At the r2SCAN+rVV10 level, K₃Ti₈Sb₆Te₄(0001) (R-3m) shows a surface energy σ of 0.28 J/m2.
According to vdW-DF-cx, KPbOF (F-43m) has an E_f of -1.87 eV per atom.
At the r²SCAN level, La₄CuSb₄ (I-42m) (elements: metals) (remark: another defect is cheaper) shows a formation energy of the most stable exchange antisite pair of 5.58 eV.
At the r²SCAN level, Na₇Be₈MnSiO₄(AsO₄)₇ (I-4) shows an E_f of -2.15 eV per atom.
At the r²SCAN level, CaHf₁₂PbGe₄C₆ (P-6) shows a bulk modulus B0 of 137 GPa.
According to r2SCAN+rVV10, MgCdAsCl (I2₁2₁2₁) has a bulk modulus B0 of 25 GPa.
At the r²SCAN level, CdZnInAlAs₂S₂ (P2₁) shows a hydrogenic donor binding energy of 15.9 meV, an aB* of a hydrogen-like donor of 42.3 Å and a total (electronic + ionic) dielectric constant ε0 for screening of a point charge of 10.7.
At the r²SCAN level, Pd₃AuBi₂Sb₆(10-11) (R-3) (terminated at a different atomic plane) shows a surface energy σ of 0.60 J/m2.
At the r²SCAN level, cubic barium silicide shows a cell volume per atom of 25.5 A^3/atom. Experiment gives BaSi2 (P-3m1) a volume of 25.20 Å³/atom (diffraction).
According to r²SCAN, yttrium(II) oxide (P-3m1) has a bulk modulus B0 of 81 GPa.
According to r²SCAN, Ni₁₃Pt₁₁ (P-3m1) has a modulus of elasticity in shear of 98 GPa and a Young's modulus of 255 GPa.
According to r²SCAN, BaSnAs₂(211) (I4/mcm) has a surface energy σ of 0.49 J/m2.
According to r²SCAN, Sc9Al (P-6m2) (remark: the magnetic order is undecided) has a magnetic moment of 0.59 μB per atom.
At the r²SCAN level, LiTiTa₂N₄ (Pnnm) (non-spin-polarized) shows an E_f of -1.47 eV per atom.
At the r²SCAN level, V₇Te (Im-3m) shows a modulus of elasticity in shear of 72 GPa and a Young's modulus of 192 GPa.
At the the study of doping limits (r2SCAN, against HSE06's band edges) level, perovskite barium zirconium trisulfide shows a p-type pinning level E_pin − E_VBM of -0.08 eV and a CBM energy minus n-type Fermi-level pinning energy of -0.87 eV.
According to r²SCAN, Ir32ZnAl31 (R3m) has a magnetic moment of 0.00 μB per atom.
At the r2SCAN+rVV10 level, NaSc₃₆As₃₂Te₈ (C2/m) shows a modulus of elasticity in shear of 47 GPa and a Young's modulus of 118 GPa.
At the r2SCAN+rVV10 level, Cd₄ZnBe₃S₈(121) (C2) shows a surface energy σ of 0.66 J/m2.
According to r²SCAN, LiSc8(NH)(NH2)3F20 (P1) has a bulk modulus B0 of 34 GPa.
At the r²SCAN level, MgNi₂Ga(111) (Fm-3m) (non-spin-polarized) shows a surface energy σ of 1.58 J/m2.
According to r²SCAN, K₂Pd₃SnSe₆ (R-3m) has an E_f of -0.74 eV per atom.
At the r2SCAN+rVV10 level, RaSn₂Se₅ (P2₁/c) shows a crystallographic density Dx of 5.91 g/cm^3 and a cohesive energy of the solid of 3.61 eV per atom.
According to the study of a defect in HSE06 (with r2SCAN's lattice and size correction), B at the Si position in wurtzite-derived zinc silicon nitride has a donor ionisation energy EC − ED calculated with HSE06 of 3.92 eV, an acceptor transition level of the defect above the valence band maximum (HSE06) of 0.91 eV and a HSE06 trap depth of the deepest defect level, relative to the nearest band edge of 0.91 eV.
According to r2SCAN+rVV10, HgSn₃SbAs (P2₁/m) has an E_f of 0.03 eV per atom.
According to r²SCAN, tetragonal Zr₂Fe (non-spin-polarized) has an E_f of 0.06 eV per atom.
According to r²SCAN, SrCaTiO₄(001) (P4/nmm) has an ionization potential of 4.10 eV.
At the r²SCAN level, FeCo₂Be (Fm-3m) shows a calculated energy gap of 0.00 eV.
According to r²SCAN, the (110) surface of Ca2PtSi3 (Fmmm) has a surface energy σ of 1.10 J/m2.
At the HSEsol level, TlCuSc2O4 (P-3m1) shows a calculated energy gap of 0.70 eV.
According to r2SCAN+rVV10, Lu₂Zr₅O₁₃ (I-4m2) has a modulus of elasticity in shear of 72 GPa and a Young's modulus of 191 GPa.
At the r²SCAN level, VNiSi (P-62m) shows a maximum local moment m_max of 1.45 μ_B, a spontaneous magnetization of 0.00 T, a Fermi-level spin polarization magnitude of 0.00 % and an energy gain of the FM state over the most stable alternative spin configuration of -46 meV per magnetic atom.